| crystal | space group | system | method | remark | calculated band gap [eV] | experiment |
|---|---|---|---|---|---|---|
| CS14 | R-3m, rhombohedral | P = 0.5 GPa | r2SCANh | - | 3.4 | - |
| SiO2 | Fd-3m, cubic | +4.5% [111] uniaxial strain, lateral dimensions fixed | DFT (PBEsol) | - | 5.0 | unstrained SiO2 (phase not stated): band gap 9.0 eV (300 K) |
| Pt4YCa3 | I4/mmm, tetragonal | +0.75% axial strain in the [001] direction | r2SCAN+D3(BJ) | - | 0.0 | - |
| SiCl4 | I-43m, cubic | P = 0.5 GPa | HSE06+D3 | - | 7.2 | - |
| AgCu3Ge2S4Se2 | P1, triclinic | - | r2SCAN meta-GGA | - | 0.5 | - |
| CuSnZn2O4 | Imm2 | at 8 GPa | PBEsol+DMFT | doubtful: the run may have ended in a false, metastable or unconverged electronic or spin state | 0.0 | - |
| HfSiO4 | Pmmm | - | PBE0 | - | 4.4 | HfSiO4 (amorphous): band gap 6.0 eV |
| Ag3Co6Ru | P3m1, trigonal | +3.6% axial strain in the [1-100] direction | HSE06 hybrid DFT | - | 0.0 | - |
| Si2Ge3 | R3m, rhombohedral | - | HSE06 hybrid DFT | - | 1.1 | Si0.4Ge0.6 (alloy, amorphous): optical gap 1.41 eV (film, hydrogenated alloy) |
| Cr2AgScO8 | I-4m2, tetragonal | P = 12 GPa | vdW-DF3-opt2 | - | 0.5 | - |
| Zn4SeSTe2 | Fmm2, orthorhombic | - | DFT (PBEsol) | - | 0.9 | - |
| C2Cl4N3P | Cmcm, orthorhombic | +1% equibiaxial strain in (001) | M06-2X | - | 7.6 | - |
| LuNiGa5 | P4/mmm | +3% biaxial strain in the (001) plane | HSE12s | - | 0.0 | - |
| tellurite (TeO2) | - | -4.5% equibiaxial strain in (001) | HSE06+D3 | - | 3.3 | unstrained TeO2 (Pbca): optical gap 3.7 eV (optical absorption) |
| RbTe | Pbam, orthorhombic | - | r2SCAN meta-GGA | - | 1.1 | - |
| Mn2NbTe6 | C2/m, monoclinic | +1.6% biaxial strain parallel to (010), zero out-of-plane strain | PBEsol+DMFT | - | 0.0 | - |
| DyCuPb | P63mc | - | HSE12 | doubtful: the cell isn't fully relaxed | 0.0 | - |
| AlAgGeO4 | I-4, tetragonal | - | HSE06 hybrid DFT | - | 2.3 | - |
| SnHgPb3S5 | R3m, rhombohedral | - | AK13 | - | 0.8 | - |
| La3IrNi2Pb3 | P-62m | - | BLYP | - | 0.0 | - |
| RbScGaF7 | Amm2 | -1.2% uniaxial strain along [001] | r2SCAN meta-GGA | - | 5.9 | - |
| dimorphite (As4S3) | - | -1% equibiaxial strain in (001) | HSE06+D3 | doubtful: the cell may not be fully relaxed | 2.9 | - |
| tetragonal CHN | - | P = 3 GPa | r2SCAN+rVV10 | - | 6.2 | - |
| InVNbC | P-3m1, trigonal | - | HSE06 hybrid DFT | - | 0.0 | - |